First-principles data

Formula, Space group, Case, experiment, Method, Remark, Result
niobium monoxide (NbO), "Pm-3m, #221", 5 GPa, -, PBEsol+DMFT, -, long-time d-shell moment in the paramagnet (maximum over sites) 0.087 μ_B; largest unscreened (instantaneous) d-shell local moment 1.580 μ_B; quasiparticle mass enhancement 1.121
Ti2Ag, I4/mmm, -, -, HISS, -, lowest q = 0 optical phonon frequency ν_opt (minus sign if imaginary) 129.9 1/cm
BrClK2, "P-6m2, #187", -, -, DSH+SOC, -, theoretical E_gap 8.30 eV
AgLa, "Cmcm, #63", -, "AgLa (Pm-3m): band gap = 0 eV (a metal, no gap)", HSE06 hybrid DFT, -, theoretical E_gap 0.00 eV
PbMg3SeTe3, P3m1, -, -, DSH, -, theoretical minimum vertical band gap 2.699 eV
F6MnW, "R-3, #148", -, -, r2SCAN meta-GGA, -, volume 16.7 Å³/atom
LiNO4Zn, "I-4, #82", -, -, GGA-PBEsol, -, compression modulus 84 GPa
FeV5, "P4/mmm, #123", at the lattice parameters of Ta5Fe, -, GGA-PBEsol, doubtful, density of states N(E) averaged over approximately E_F ± 0.2 eV 1.413 states/eV per atom; spin polarisation near the Fermi level -6.75 %; maximum local spin moment 2.257 μ_B
NbRh, "P4/mmm, #123", ε_biax = +0.8% in the (100) plane, -, HSE06 hybrid DFT, -, density of states N(E) averaged over approximately E_F ± 0.2 eV 0.695 states/eV per atom; ⟨v_F⟩ 7.140 10⁵ m/s; E_strained − E_unstrained 3.212 meV atom⁻¹; mean in-plane stress (negative in compression) 4.022 GPa
AsLi2Rb, "R-3m, #166", -, -, r2SCAN meta-GGA, -, hole effective mass m_h* harmonically averaged over directions 0.405 m₀
Au2NiSn, "P4/mmm, #123", -, -, HSE12s, -, theoretical E_gap 0.00 eV
Ga2SnSrZn, "Imm2, #44", -, -, r2SCAN meta-GGA, -, density of states N(E) averaged over approximately E_F ± 0.2 eV 0.188 states/eV per atom; intraband plasma frequency ω_p (isotropic average) 4.040 eV; orientationally averaged ρλ figure of merit 26.89 10⁻¹⁶ Ω m²
C2Si3, Cm, -, -, HSE12s, doubtful, density of states N(E) averaged over approximately E_F ± 0.2 eV 0.151 states/eV per atom
K3BiTe4, I-43m, -, -, vdW-DF-C09, -, heat of formation -0.69 eV atom⁻¹
NbRb3SeTe3, "R3m, #160", ε_biax = -1.2% in the (0001) plane, -, evGW0@r2SCAN, -, theoretical minimum vertical band gap 2.864 eV
AlB2GaIn2N6, "P1, #1", 1.5 GPa, -, r2SCAN meta-GGA, -, theoretical E_gap 2.00 eV
cubic CaF6Hf, -, -, -, r2SCAN meta-GGA, -, volume 19.2 Å³/atom
AlInPSb, "Pmm2, #25", ε_biax = -2% in the (001) plane, -, SevenNet-l3i5+D3(BJ) (machine-learned potential), -, E_strained − E_unstrained 5.518 meV atom⁻¹; mean in-plane stress (negative in compression) -1.641 GPa
chalcopyrite-type CuN2P, -, -, -, r2SCAN meta-GGA, without LO-TO splitting, highest phonon wavenumber at q = 0 (without LO–TO splitting) 1027 1/cm
Ge3PbSi2, "P3m1, #156", -, -, MS-B86bl, -, volume 24.5 Å³/atom
bismuth dioxide (BiO2), "C2/c, #15", under uniaxial strain of -2.4% in the [100] direction, -, r2SCAN meta-GGA, -, lowest q = 0 optical phonon frequency ν_opt (minus sign if imaginary) 58.24 1/cm
dolomite-type C2MgO6Sr, -, ε_biax = +2% in the (0001) plane, -, PBEsol+D3(BJ), -, theoretical minimum vertical band gap 5.142 eV
Cs3LiRb2Sb2, "R-3m, #166", -, -, SevenNet-0+D3(BJ) (machine-learned potential), -, lowest q = 0 optical phonon frequency ν_opt (minus sign if imaginary) 23.09 1/cm
Pb3SSe3Zn, "Amm2, #38", -, -, GGA-PBEsol, -, volume 26.7 Å³/atom
LaZnZr2, "P4/mmm, #123", -, -, GGA-PBEsol, -, basal-plane resistivity due to electron-phonon scattering at 300 K 36.85 uOhm cm; phonon resistivity ρ_ph parallel to c at T = 300 K 68.20 uOhm cm; total EPC strength λ 0.482; electronic mean free path ℓ at 300 K 4.221 nm
Hf6MoSi4V, "C2/m, #12", -, -, WC, doubtful: it includes the strain energy of another functional's geometry, heat of formation -0.48 eV atom⁻¹
MgSc2Sn, "P4/mmm, #123", -, -, LAK, -, heat of formation -0.36 eV atom⁻¹
Al2NP, "Pmn2_1, #31", ε_biax = +1% in the (001) plane, -, GGA-PBEsol, doubtful: the gap is so narrow that the bands may be crossed or inverted, theoretical E_gap 0.12 eV
ScZr3, "P-6m2, #187", -, -, r2SCAN meta-GGA, -, basal-plane resistivity due to electron-phonon scattering at 300 K 69.48 uOhm cm; phonon resistivity ρ_ph parallel to c at T = 300 K 111.8 uOhm cm; total EPC strength λ 0.564; electronic mean free path ℓ at 300 K 2.904 nm
lanthanum oxide (La2O3), "C2/m, #12", -, La2O3 (P-3m1): band gap = 5.5 eV, BLYP+U, -, theoretical E_gap 3.94 eV
AgF6GaSn, "P312, #149", ε_biax = -2% in the (11-20) plane, -, GGA-PBEsol, -, E_strained − E_unstrained 0.599 meV atom⁻¹; mean in-plane stress (negative in compression) -0.305 GPa
wolframite-type scandium niobate, -, -, -, r2SCAN meta-GGA, -, compression modulus 179 GPa